According to HSE, SnHgCu2Se2S2 (Fmm2) (-0.8% (001) biaxial strain) has a calculated energy band gap of 0.57 eV.
According to SevenNet-0 (machine-learned potential), a nanosheet of Sn5CdO6 (+1.6% equibiaxial in-plane strain) has an E(ε) − E(0) of 3.583 meV per atom and an average in-plane stress (tensile positive) of 0.899 N/m.
According to MACE-MPA-0 (machine-learned potential), GaIn3Te2S2 (F222) (under 4.5 GPa pressure) has an atomic volume of 25.3 Å³ per atom.
At the r²SCAN level, PdTiSc (P-62m) (in the unit cell of ScTiNi) shows a mean density of states in a window of roughly ±0.2 eV centred on EF of 0.688 states/eV per atom.
According to HSE, WPbCu6Se8 (F-43m) has an atomic volume of 23.4 Å³ per atom.
At the r²SCAN level, CrTaGe (P-62m) shows a mean density of states in a window of roughly ±0.2 eV centred on EF of 0.564 states/eV per atom.
At the GGA-PBEsol level, Pb2LiNaCl6 (R3) shows a Debye temperature (elastic) of 155.3 K.
According to r²SCAN, NaC2N3 (Pnma) has an atomic volume of 13.5 Å³ per atom. When NaC2N3 (P21/c) is measured, the volume is 12.49 Å³/atom (295 K, diffraction).